| Compound | Space group | System | Method | Remark | Result | experimental value |
|---|---|---|---|---|---|---|
| Ag3In3Bi2 | Pmm2, #25 | at 4 GPa | PBE | - | DOS near EF (about ±0.2 eV) 0.390 states/eV per atom | - |
| NiAl2 | I4/mmm, #139 | - | PBEsol | - | DOS near EF (about ±0.2 eV) 0.263 states/eV per atom; Fermi-surface average of vF 7.943 10⁵ m/s | - |
| tetrataenite (FeNi) | - | -1% biaxial strain in the (001) plane | PBEsol | - | DOS near EF (about ±0.2 eV) 0.648 states/eV per atom; Fermi-surface average of vF 4.531 10⁵ m/s; spin polarization near the Fermi level -25.74 %; max. atomic spin moment ms 2.493 μB; elastic strain energy 2.333 meV per atom; average in-plane stress (tensile positive) -3.050 GPa | unstrained FeNi (alloy, Fm-3m): ordered moment = 2.6 μB (for Fe, neutron diffuse scattering) |
| MnFe3Pt4 | I4/mmm, #139 | on the lattice of MnFe3Ni4 | PBE | - | DOS near EF (about ±0.2 eV) 0.983 states/eV per atom; spin polarization near the Fermi level 28.46 %; max. atomic spin moment ms 2.474 μB | - |
| FeIrMn2 | Fm-3m, #225 | -1% uniaxial strain along [001] | PBE | - | DOS near EF (about ±0.2 eV) 0.876 states/eV per atom; Fermi-surface average of vF 3.199 10⁵ m/s; spin polarization near the Fermi level 81.10 %; max. atomic spin moment ms 2.658 μB; elastic strain energy 0.364 meV per atom; stress along the uniaxial loading direction (positive for tension) -0.913 GPa | - |
| rock-salt titanium(III) nitride | Fm-3m, #225 | +1.5% uniaxial strain along [111] | r²SCAN | - | DOS near EF (about ±0.2 eV) 0.418 states/eV per atom; Fermi-surface average of vF 7.138 10⁵ m/s | - |
| NaCrN2 | I-42d, #122 | -0.8% biaxial strain in the (001) plane | AM05 | - | DOS near EF (about ±0.2 eV) 0.514 states/eV per atom; spin polarization near the Fermi level 11.30 %; max. atomic spin moment ms 0.756 μB | - |
| TlBi2 | P6/mmm | - | PBE | - | DOS near EF (about ±0.2 eV) 0.496 states/eV per atom; Fermi-surface average of vF 10.10 10⁵ m/s; polycrystalline shear modulus in the Voigt-Reuss-Hill approximation 12.93 GPa; E_VRH 35.03 GPa; C11 65.94 GPa; C12 48.35 GPa | - |
| cobalt monogermanide | P63/mmc, #194 | - | LAK | - | DOS near EF (about ±0.2 eV) 0.884 states/eV per atom | - |
| NbCo2 | Fd-3m, #227 | - | WC | - | DOS near EF (about ±0.2 eV) 1.549 states/eV per atom | - |
| SrTi2ZrO6 | P4/mmm, #123 | - | PBEsol | - | DOS near EF (about ±0.2 eV) 0.506 states/eV per atom | - |
| HgZn2Sn | F-43m, #216 | on the lattice of HgZn2Pb | PBEsol | - | DOS near EF (about ±0.2 eV) 0.415 states/eV per atom; Fermi-surface average of vF 10.92 10⁵ m/s | - |
| Mo2Ru2CAs3 | P3m1, #156 | - | rSCAN | - | DOS near EF (about ±0.2 eV) 0.905 states/eV per atom | - |
| TaSi3C2Ge2 | P3m1 | - | r²SCAN+rVV10 | - | DOS near EF (about ±0.2 eV) 0.196 states/eV per atom | - |
| Mo2CSi | R-3m, #166 | - | vdW-DF-cx | - | DOS near EF (about ±0.2 eV) 0.765 states/eV per atom; Fermi-surface average of vF 3.939 10⁵ m/s | - |
| tungsten digermanide | I4/mmm, #139 | +1% biaxial strain in the (100) plane, other dimensions held | PBE+SOC | - | DOS near EF (about ±0.2 eV) 0.294 states/eV per atom; Fermi-surface average of vF 4.541 10⁵ m/s | - |
| Al4C2Ge | R3m, #160 | at 4 GPa | PBEsol | - | DOS near EF (about ±0.2 eV) 0.354 states/eV per atom | - |
| Nb4VC5 | R-3m, #166 | at 2 GPa | PBEsol | - | DOS near EF (about ±0.2 eV) 0.420 states/eV per atom | - |
| ScNbInC | P63mc, #186 | - | r²SCAN | - | DOS near EF (about ±0.2 eV) 0.300 states/eV per atom | - |
| hcp elemental iron | - | - | PBE | - | DOS near EF (about ±0.2 eV) 1.242 states/eV per atom | - |
| titanium(IV) carbide | P63mc, #186 | - | PBEsol | - | DOS near EF (about ±0.2 eV) 0.123 states/eV per atom | - |
| LiZn4PBi2 | P4/mmm | at 4.5 GPa | PBE | doubtful | DOS near EF (about ±0.2 eV) 0.145 states/eV per atom | - |
| WMo3N4 | P2/m, #10 | +1% uniaxial strain along [010] | PBE | - | DOS near EF (about ±0.2 eV) 0.442 states/eV per atom; elastic strain energy 1.428 meV per atom; stress along the uniaxial loading direction (positive for tension) 4.692 GPa | - |
| rock-salt scandium monosulphide | Fm-3m, #225 | - | LDA | - | DOS near EF (about ±0.2 eV) 0.494 states/eV per atom; Fermi-surface average of vF 7.651 10⁵ m/s; polycrystalline shear modulus in the Voigt-Reuss-Hill approximation 62.79 GPa; E_VRH 160.2 GPa; C11 292.8 GPa; C12 31.89 GPa | - |
| RbLi2CuS2 | P-6m2, #187 | - | PBEsol | doubtful | DOS near EF (about ±0.2 eV) 0.041 states/eV per atom | - |
| TaRuIrCo | Pmmm | +1.6% uniaxial strain along [100], other dimensions held | WC | - | DOS near EF (about ±0.2 eV) 0.890 states/eV per atom; Fermi-surface average of vF 3.809 10⁵ m/s | - |
| Sn2TiTaO6 | Pmm2 | +2% biaxial strain in the (001) plane | PBEsol | - | DOS near EF (about ±0.2 eV) 0.349 states/eV per atom; elastic strain energy 9.441 meV per atom; average in-plane stress (tensile positive) 6.064 GPa | - |
| rhombohedral elemental antimony | - | +2% uniaxial strain along [11-20] | PBE | doubtful: the average over energy may be far from the value at the Fermi level itself, and can even change the other way | DOS near EF (about ±0.2 eV) 0.064 states/eV per atom | - |
| WC-type niobium(III) nitride | - | - | WC | - | DOS near EF (about ±0.2 eV) 0.119 states/eV per atom | - |
| Zr3RuN4 | P-6m2 | - | PBE | - | DOS near EF (about ±0.2 eV) 0.563 states/eV per atom | - |
| B2CTe | P3m1, #156 | - | LAK | - | DOS near EF (about ±0.2 eV) 0.203 states/eV per atom; Fermi-surface average of vF 6.697 10⁵ m/s | - |
| AgCo2Ni | P4mm, #99 | on the lattice of FeCo2Ni | PBE | - | DOS near EF (about ±0.2 eV) 0.915 states/eV per atom; Fermi-surface average of vF 3.187 10⁵ m/s; spin polarization near the Fermi level -65.78 %; max. atomic spin moment ms 1.591 μB; ħω_p (directional average) 6.256 eV; ab-plane unscreened plasma frequency 6.587 eV | - |